Simulation summary

| compound | space group | system | functional | remark | volume per atom [Å3/atom] | experiment |
|---|---|---|---|---|---|---|
| Sr2Ag | I4/mmm, #139 | - | PBEsol | - | 35.7 | - |
| LuNbS4 | C2/c | - | SevenNet-l3i5+D3(BJ) (machine-learned potential) | - | 20.3 | - |
| WTa2S2Se4 | Cm | - | HSE06+D3(BJ) | - | 19.2 | - |
| Ta2WIr | Fm-3m, #225 | - | PBEsol | - | 16.1 | - |
| PdPtAuCu2 | Cm | - | EAM (force field) | - | 13.8 | - |
| CaYIr2Ga | Imm2, #44 | - | r2SCAN | - | 20.2 | - |
| CaMn2O5 | Pmmn, #59 | - | PET-OMat-S (machine-learned potential) | - | 12.5 | - |
| ZrSnSe2Te2 | P3m1 | - | LDA | - | 26.7 | - |
| ZrSi2C3 | Imm2, #44 | - | PET-OMAD-S (machine-learned potential) | - | 12.1 | - |
| ZrTa3Zn2 | Fmm2, #42 | - | HSE06 | - | 17.4 | - |
| ordered Sn0.5Si2.5P4 | Pm, #6 | - | r2SCAN | doubtful: the cells may differ in a second way, such as a distortion that only some of them made, so their differences needn't come from the stated change | 22.7 | - |
| K3Cu3As2 | R-3m | - | PET-OMat-S (machine-learned potential) | - | 25.2 | - |
| BeH2 | I-42d, #122 | -1.2% [100] uniaxial strain | r2SCAN | - | 8.0 | unstrained BeH2 (Ibam): volume = 8.09 Å³/atom (diffraction) |
| MgScNi | I4mm, #107 | - | r2SCAN | - | 17.9 | - |
| BaNi2Pb2O7 | I4/mmm | - | SevenNet-0 (machine-learned potential) | not the ground state | 13.9 | - |
| MnHfN2 | P3m1 | - | PBEsol | - | 10.7 | - |
| NiCuAl2 | P3m1, #156 | - | OFR2 | - | 13.0 | - |
| CsLiGeF6 | P312 | - | PET-MAD-S 1.6 (machine-learned potential) | - | 16.6 | - |
| ZrSnPt3Se10 | P3m1, #156 | at p = 3 GPa | rVV10 | - | 22.3 | - |
| ordered In0.5Ga0.5S | I4/mcm, #140 | - | vdW-DF-cx | - | 22.4 | - |
| LaRhGa6 | P4/mmm, #123 | - | PBEsol | - | 18.4 | - |
| ordered Ta0.5Nb0.5N | Amm2, #38 | - | HSE06 | - | 10.5 | - |
| Sc3Sb2 | R-3m, #166 | - | HSE06 | - | 25.7 | - |
| In2Si4O11 | P-1, #2 | - | MACE-MPA-0+D3(BJ) (machine-learned potential) | - | 14.9 | - |